r²SCAN+rVV10 predicts that HfVPtS6 (P3m1) has a formation enthalpy of -1.13 eV/atom.
rVV10 predicts that Bi3InS6 (bismuth indium sulfide) (R3m) (+1.5% biaxial strain in the (0001) plane) has a strain energy of 3.494 meV atom⁻¹ and an average in-plane stress (tensile positive) of 1.421 GPa.
DFT (r2SCAN) gives NbS (Pnma) (on the lattice of VS) a calculated band gap of 0.00 eV.
DFT (r2SCAN) predicts that Al2B3N5 (R3m) (at 5 GPa) has a unit cell dimension a of 2.772 angstrom, a unit-cell parameter c of 34.06 angstrom, a calculated density of 3.438 g/cm³, a ⟨dNN⟩ of 1.614 angstrom, a shortest N–neighbor distance in the first coordination shell of 1.515 angstrom and a longest N–neighbour distance in the first coordination sphere of 1.865 angstrom.
r²SCAN+rVV10 gives TiNb2Si2 (titanium niobium silicide) (P4/mbm) a V/N of 15.5 Å³/atom.
r²SCAN+SOC predicts that Li3Fr2I2Br3 (C2/m) has a V/N of 35.6 Å³/atom.
PET-OMAD-S+D3(BJ) (machine-learned potential) gives Bi3SbSe6 (R3m) a K0 of 48 GPa.
rVV10 gives PtSeBr2 (P21/m) (remark: without LO-TO splitting) a maximum zone-center phonon frequency (no LO-TO splitting) of 234 cm^-1.
rev-vdW-DF2 predicts that dinickel boride (I4/mcm) (+1.2% uniaxial strain along [001]) has a DOS near EF (about ±0.2 eV) of 0.595 states/eV per atom.
TASK predicts that SrCs2S2O8 (R-3m) has an electron effective mass of 0.51 m0.
PET-OMAD-S (machine-learned potential) gives ZrAuZn2 (F-43m) a longitudinal sound velocity vl (polycrystalline) of 3.873 km s⁻¹, an isotropic aggregate VS of 1.502 km s⁻¹ and a θD from elastic constants of 198.9 K.
DFT (PBEsol) gives intermetallic IrCu3 (Pmmm) (on the lattice of IrRh3) an electron-phonon coupling parameter of 0.525 and a 300 K electron mean free path of 4.683 nm.
DFT (PBEsol) gives ordered LiSr0.5Ca0.5Bi (P-3m1) a formation enthalpy of -0.85 eV/atom.
Stillinger-Weber (force field) gives ordered Cd0.8Hg0.2S0.8Te0.2 (Imm2) a Voigt–Reuss–Hill shear modulus of 31.10 GPa, an E_VRH of 79.20 GPa, a VRH Poisson's ratio of 0.274, a longitudinal sound velocity vl (polycrystalline) of 4.194 km s⁻¹, an isotropic aggregate VS of 2.341 km s⁻¹ and a θD from elastic constants of 260.2 K.
DFT (r2SCAN) gives ordered CsAlSe0.5S1.5 (Pm) a direction-averaged optical dielectric constant of 3.092 and a directionally averaged long-wavelength refractive index of 1.758.
DFT (PBEsol) predicts that ZrTa3O6 (zirconium tantalum oxide) (R-3) has a formation enthalpy of -2.70 eV/atom.
r²SCAN0 gives h-boron nitride (at 8 GPa) a calculated minimum direct band gap of 6.890 eV. When BN (hexagonal (layered), P63/mmc) is measured, the smallest direct gap is 6.42 eV (film, 300 K, photocurrent excitation spectroscopy).
DFT (PBEsol) gives intermetallic MgRh2In (Fm-3m) (on the lattice of MgNi2In) a DOS near EF (about ±0.2 eV) of 0.300 states/eV per atom, a Fermi-surface average of vF of 7.408 10⁵ m/s, an intraband plasma frequency ωp (isotropic average) of 5.795 eV and a bulk resistivity × MFP, directional mean of 11.92 10⁻¹⁶ Ω m².
PET-OMat-S (machine-learned potential) predicts that intermetallic ZrTaNb (I4mm) (remark: without LO-TO splitting) has a maximum zone-center phonon frequency (no LO-TO splitting) of 191 cm^-1.
MACE-MPA-0 (machine-learned potential) gives strontium orthogermanate (P21/m) a formation enthalpy of -2.61 eV/atom.
DFT (PBEsol) gives ordered Ga0.8Al0.2Sb (I-4) (remark: without LO-TO splitting) a maximum zone-center phonon frequency (no LO-TO splitting) of 301 cm^-1.
MACE-MPA-0 (machine-learned potential) gives ordered InP0.2Sb0.8 (R3m) (+3% biaxial strain in the (0001) plane, other dimensions held) (remark: without LO-TO splitting) a maximum zone-center phonon frequency (no LO-TO splitting) of 264 cm^-1.
DFT (PBEsol) gives intermetallic YRh4CuGa2 (P4/mmm) a softest optical mode frequency at q = 0 (negative if unstable) of 96.76 cm^-1, a 300 K lattice-scattering resistivity in the basal plane of 13.99 micro-ohm cm, a phonon contribution to the c-axis resistivity at 300 K of 18.45 micro-ohm cm, an electron-phonon coupling parameter of 0.163 and a 300 K electron mean free path of 12.46 nm.
rVV10 gives Sb2S2Se (R-3m) (-0.75% biaxial strain in the (0001) plane) a V/N of 26.0 Å³/atom.